Calculated properties

At the HSE06 level, trigonal Na3InCl6 in P-31c shows a volume of 26.3 Å³/atom.
At the r2SCAN level, RbMn$_3$Cr$_2$S$_8$ in C2/m (remark: doubtful: it includes the strain energy of another functional's geometry) shows an energy of mixing from RbCr5S8 and RbMn5S8 in the C2/m structure of 4.549 meV/atom.
At the r2SCAN level, Pb substituting for Ga in Ti4Ru5Ga in P4/mmm (1 in 4) shows a density of states within about 0.4 eV of the Fermi level of 0.241 states/eV per atom.
According to HSE06, the neutral phosphorus vacancy (VP) in SrInP in P3m1 (27 atoms/cell) (remark: doubtful) has a net spin moment of the cell of 0.250 μB and a largest spin moment on one atom of 0.013 μB.
According to PET-MAD-S 1.6 (machine-learned potential), a chlorine atom occupying a selenium lattice site (ClSe) in NaCl-type scandium monoselenide (substitution level 1/16) has a substitution energy of 1.07 eV.
According to r2SCAN, NbAuIn in P6$_3$/mmc has a volume of 18.8 Å³/atom.
At the PBEsol level, a hafnium atom occupying a zirconium lattice site (HfZr) in Ba$_3$Zr$_2$TaO$_9$ in P-3m1 (substitution level 1/4) shows a substitution energy of -0.12 eV.
At the PET-OMat-S (machine-learned potential) level, BaMg2AuSi in I4mm shows a volume of 24.9 Å³/atom.
According to LDA+U, KUF$_6$ (11-20) in R-3 (film 11.5 angstroms in thickness) has a magnetic moment of 0.12 μB/atom.
According to rev-vdW-DF2, ScBN$_2$ (001) in C2/m (film 14.6 angstroms in thickness) has a density of states within about 0.2 eV of the Fermi level of 0.116 states/eV per atom.
As measured, RbInSe2 (C2/c) has a volume of 32.77 Å³/atom (diffraction). At the r2SCAN level, rubidium indium diselenide (RbInSe$_2$) in C2/m shows a volume of 29.0 Å³/atom.
At the HSEsol level, IrSn$_4$ (100) in P4/nbm (film 6.3 angstroms in thickness) shows a work function of 4.30 eV.
At the HSE06 level, RaCd$_2$P$_2$ (11-20) in P-3m1 (film 11.0 angstroms in thickness) shows an electron affinity of 2.99 eV.
According to PBEsol, AgCd$_2$AlS$_4$ in I-42m has a shear modulus (Hill average) of 19.33 GPa, a Young's modulus (Hill average) of 52.90 GPa, an elastic constant C11 of 83.74 GPa, an elastic constant C12 of 59.61 GPa and an elastic constant C13 of 59.15 GPa.
According to HSE06, Zr$_2$PtPdGa$_2$ (11-20) in P-6m2 (film 8.9 angstroms in thickness) has a work function of 4.54 eV.
At the r2SCAN level, Nb$_4$VRu (110) in P4/mmm (film 11.2 angstroms in thickness) (remark: doubtful) shows a density of states within about 0.2 eV of the Fermi level of 0.954 states/eV per atom.
According to r2SCAN+D3(BJ), Ag substituting for Ti in rock-salt TiC in Fm-3m (1 in 16) has a density of states within about 0.4 eV of the Fermi level of 0.181 states/eV per atom.
According to LDA, O substituting for N (site 2 of 3) in SrZnC2N4 in P21/m (1 in 16) has a net spin moment of the cell of 0.998 μB and a largest spin moment on one atom of 0.249 μB.
At the PET-MAD-S 1.6 (machine-learned potential) level, TiPtAu in I4mm shows a formation energy of -0.75 eV/atom.
At the PET-OMat-S (machine-learned potential) level, Ca$_2$RhAl$_3$ (10-10) in P6$_3$/mmc (film 14.4 angstroms in thickness) shows a surface energy of 0.75 J/m2.
At the PBEsol level, Pt$_2$Cu$_{13}$ in P-1 shows a lowest optical phonon at the zone centre (negative if imaginary) of 94.00 cm⁻¹.
According to r2SCAN+D3(BJ), a sheet of InGaTe2 in P3m1 (2 layers) (remark: doubtful) has an electron affinity of 3.93 eV.
According to r2SCAN, Mg$_2$Si$_2$P$_3$As in C2 has a lattice constant a of 11.77 Å, a lattice constant b of 5.752 Å, a lattice constant c of 5.789 Å and a β of the conventional cell of 118.9 °.
At the r2SCAN-L level, a phosphorus atom occupying a tellurium lattice site (PTe) (site 1 of 3) in La$_2$SbTe$_3$ in P4/nmm (16.7% P substitution) shows a density of states within about 0.4 eV of the Fermi level of 0.232 states/eV per atom.
According to r2SCAN+D4, CdAlSbSe in R3m has a volume of 28.7 Å³/atom.
According to PET-OMAD-S (machine-learned potential), La$_3$Rh$_2$In$_3$ in C2/m has a shear modulus (Hill average) of 31.43 GPa, a Young's modulus (Hill average) of 81.61 GPa, a Poisson's ratio (Hill average) of 0.298, a longitudinal speed of sound in a polycrystal of 3.696 km/s, a transverse speed of sound in a polycrystal of 1.982 km/s and an elastic Debye temperature of 225.1 K.
At the LDA level, a freestanding sheet of LaHBr$_2$ in P6$_3$/mmc (thickness 1 layer) shows an ionization potential of 7.23 eV.
At the TASK level, Ta3Mo5 in P4/mmm shows a density of states within about 0.4 eV of the Fermi level of 0.520 states/eV per atom.
At the HSE06 level, a selenium atom occupying a tin lattice site (SeSn) in stannite-type Cu$_2$HgSnS$_4$ (substitution level 1/5) (remark: doubtful: it includes the strain energy of another functional's geometry) shows a substitution energy of 3.45 eV.
At the HSE06 level, the (100) surface of CuTa2O6 in P-1 (14.6 Å film) (remark: not the ground state) shows a surface energy of 0.84 J/m2.
Experiment gives ZrRh (phase not stated) a Debye temperature of 300 K (calorimetric). At the r2SCAN level, ZrRh in Cmcm shows an elastic Debye temperature of 316.9 K.
At the HSE06 level, the (11-20) surface of VPd2Au in R3m (4.1 Å film) shows a work function of 4.53 eV.